Simulation summary

r2SCAN+D3(BJ)-ATM predicts that Ba3SnTi2O9 (P4/mmm) ((100) plane strained biaxially by +1%) has an atomic volume of 13.3 A^3/atom. PBEsol predicts that GeSi2O6 (C222) has a first-shell Si bond distance (max.) of 1.630 Å. PBEsol predicts that Hg2SSe (P-4m2) (at the lattice parameters of Cd2SSe) (remark: without LO-TO splitting) has a highest phonon wavenumber at q = 0 (without LO–TO splitting) of 238 1/cm. PBE predicts that Sb4O5S5 (P-1) has a formation enthalpy of -0.25 eV per atom. PBE predicts that AgLiTaNbO6 (R3) (uniaxial strain ∥ [0001]: -1%) has an E_strained − E_unstrained of 0.691 meV atom⁻¹ and a stress along the uniaxial loading direction (positive for tension) of -1.622 GPa. LDA predicts that NiCu2Zn (P4/mmm) (uniaxial strain ∥ [110]: -0.8%) has a calculated band gap of 0.00 eV. PET-OMat-S+D3(BJ) (machine-learned potential) gives In2SeS (P-6m2) ((0001) plane strained biaxially by -0.75%) an atomic volume of 27.6 A^3/atom. PBE predicts that Cs2NaAuCl6 (I4/mmm) (at 1.5 GPa) has a me* of 1.31 m_0. PET-MAD-S 1.6 (machine-learned potential) gives Ru7Pt3 (Amm2) a frequency of the lowest Γ-point optical mode (negative values denote imaginary frequencies) of 62.81 1/cm. In the lab, BeF2 (P3121) shows a formation enthalpy of -1027 kJ/mol (298 K, Kubaschewski thermochemical tables). PET-MAD-S 1.6 (machine-learned potential) predicts that rutile-type BeF2 has a formation enthalpy of -3.27 eV per atom. In experiments on Ba2BiTaO6 (R-3), the band gap is 3.2 eV (film, 40 nm, optical absorption). HSE06@PBE predicts that cubic Ba2BiTaO6 (Fm-3m) (+0.75% uniaxial strain along [001]) has a calculated band gap of 3.85 eV. PBEsol gives Ga6Se7 (P21/m) (remark: doubtful) a shortest Se–neighbor distance in the first coordination shell of 2.478 Å and a first-shell Se bond distance (max.) of 2.766 Å.